Calculated properties

r²SCAN, of the electrons alone, at long wavelengths run on 10H-silicon carbide (space group P3m1) finished: optical birefringence = 0.043, refractive index (RI) = 2.571 [experiment: SiC (phase not stated): size of the birefringence 0.043 (visible), refractive index 2.654]
r²SCAN run on NaSr₃Si₄ (space group Pmm2) finished: V/N = 27 A^3/atom
HSE06, on the structure from r²SCAN+U run on LiCu₂GaTi₂O₈ (space group Imm2) finished: high-frequency dielectric constant ε∞ = 4.30
HSE06 run on CaPtO2 (space group C2/m) finished: calculated direct band gap = 3.75 eV
r²SCAN run on CaY₆SbS₇ (space group F4̄3m) finished: ratio of the second-largest to the largest principal plasma energy = 1, α_sol (flat surface) = 64 %, daylight transmittance at a film thickness of 200 nm = 11 %, localized surface plasmon resonance quality factor −ε1/ε2 at 555 nm = 0.00, reflectance at 555 nm = 10 %, reflectivity difference ΔR between polarisations at λ = 555 nm = 0 points
HSE06 run on Hf3As4 (space group I-43d) finished: calculated energy band gap = 0.0 eV
strained cells' levels (r²SCAN, without spin-orbit coupling) run on AuAlTe₂ (space group I4̄2d), temperature: 600, bands: hse06, carriers: holes, doping: 19 finished: deformation potential E_def of the valence band = 1.7 eV
r²SCAN run on Ba2GeO4 (space group P21/c), (001) surface finished: specific surface energy = 0.7 J/m²
r²SCAN+U+rVV10 run on CoAl(BO3)2 (space group R-3) finished: ΔEf = -2.5 eV atom⁻¹
r²SCAN run on TlPb2InSe4 (space group C2/m) finished: high-frequency dielectric constant ε∞ = 11.63, lowest optical phonon frequency = 37 cm-1, maximum zone-center phonon frequency with LO-TO splitting = 176 cm-1, refractive index for light polarised along the slowest principal axis = 3.57, average In BEC = 4.38 e
r²SCAN+rVV10 run on K₂HgTe (space group Fm3̄m) finished: ΔEf = -0.9 eV atom⁻¹
r²SCAN+rVV10 run on LiBaTe₂ (space group P4/nmm) finished: width of the transparency window above the lowest plasmon = 0.94 eV, width of the photon-energy interval showing hyperbolic behaviour = 1.67 eV, C*ab = 32, L* = 47, a* (redness/greenness) = 32, b* component in CIE L*a*b* color space = 3
r²SCAN+rVV10 run on Tl₅SrTiVS₈ (space group P2₁) finished: bulk modulus B = 22 GPa
r²SCAN run on La3Se4 (space group I-43d) finished: αV/3 at 300 K (r2SCAN, full QHA) = 18.9 ×10⁻⁶ K⁻¹, fraction of the positive contribution to thermal expansion canceled by modes with negative Grüneisen parameters at 300 K (r2SCAN) = 0.00 %
r²SCAN+rVV10 run on Lu2PSe (space group I41/amd) finished: current spin polarization (I_maj − I_min)/(I_maj + I_min) = 0.00 %, rms Fermi velocity = 8.33 10⁵ m/s, smallest unscreened plasma frequency for any polarisation direction = 4.03 eV, electron mean free path–resistivity product λρ_0 = 18.3 10⁻¹⁶ Ω m², product of bulk resistivity and mean free path along the most favourable axis = 16.2 10⁻¹⁶ Ω m², ρ × λ (worst-case axis) = 24.4 10⁻¹⁶ Ω m²
r²SCAN run on beryllium telluride (space group R3m) finished: V/N = 23 A^3/atom
r²SCAN run on BiZnO₃ (space group R3), (011̄2) surface finished: specific surface energy = 0.5 J/m²
HSE06, intrinsic part, bands filled at 300 K run on Hf4NH5 (space group R3m) finished: spin Hall conductivity (HSE06) = -821 ħ/e S/cm, HSE06 spin Hall conductivity with spin polarization parallel to the spin current = 277 ħ/e S/cm
AMSET (on r²SCAN's bands) run on rhombohedral GeSe (space group R3m), wavelength: 670, thickness: 2500, diameter: 30, bias: 5, gap: HSE06, bands: semilocal finished: electron mobility in the photodiode = 218.0 cm²/(V s), hole drift mobility in the photodiode = 153.7 cm²/(V s)
r²SCAN run on Cu2MgSiSe2S2 (space group C2) finished: modulus of rigidity = 29 GPa, elastic modulus (E) = 77 GPa
r²SCAN run on DyRhGa₅ (space group P4/mmm) finished: crystal density = 8.16 g/cm^3, energy relative to competing phases = 11 meV/atom, density of states at the Fermi energy = 0.25 per eV per atom
r²SCAN+rVV10 run on hafnium selenite (space group R3̄) finished: modulus of rigidity = 19 GPa, elastic modulus (E) = 42 GPa
r²SCAN+U run on manganese chromite (space group Fd3̄m) finished: ΔEf = -2.3 eV atom⁻¹
r²SCAN+D4 run on BiAsO₂S (space group P2₁/c) finished: lowest zone-center optical phonon frequency = 38 cm-1, maximum zone-center phonon frequency with LO-TO splitting = 752 cm-1
HSE06 run on Ba2ZnS2F2 (space group P-4m2) finished: V/N = 22 A^3/atom
r²SCAN run on TlBi (space group P2₁/m) finished: ρ(300 K) for 8 nm × 8 nm wire from r2SCAN = 52.4 micro-ohm cm
HSE06 run on NaBiW2O8 (space group I-4) finished: calculated direct band gap = 4.70 eV, calculated band gap in the presence of spin-orbit coupling = 3.60 eV [experiment: NaBiW2O8 (alloy, I41/a): band gap 3.6 eV (10 K, optical transmission)]
r²SCAN run on FeGa₂Al (space group P4̄2₁m), (111) surface, no spin (remark: may be polar) finished: specific surface energy = 1.6 J/m²
r²SCAN run on lithium superoxide (space group P6₃/mmc) (remark: the magnetic order is undecided) finished: largest atom-resolved magnetic moment = 0.32 μB, μ0M = 0.00 T, spin polarization ratio at the Fermi energy (absolute value) = 0.00 %, FM stabilisation energy against the most favourable competing order = -2 meV per magnetic atom
r²SCAN run on La₃Cu₂O₆ (space group I4/mmm) finished: bulk modulus B = 140 GPa
r²SCAN run on magnesium silicon arsenide (space group C222) finished: crystal density = 3.60 g/cm^3, energy relative to competing phases = 37 meV/atom, crystal binding energy relative to isolated atoms = 3.41 eV atom⁻¹
Boltzmann equation in r²SCAN run on ZnGa₂SnN₄ (space group Pc) finished: relative coherence contribution to the lattice thermal conductivity at 300 K (BTE, r2SCAN) = 0.20 %, lattice thermal conductivity anisotropy ratio κ_max/κ_min at 300 K (BTE, r2SCAN) = 1.12, smallest principal value of the lattice thermal conductivity tensor at 300 K from the Boltzmann transport equation with r²SCAN = 59.75 W m-1 K-1, mean fractional phonon linewidth at T = 300 K from r²SCAN Boltzmann transport calculations = 0.37 %, average lattice thermal conductivity at 300 K (r2SCAN) = 62.3 W m-1 K-1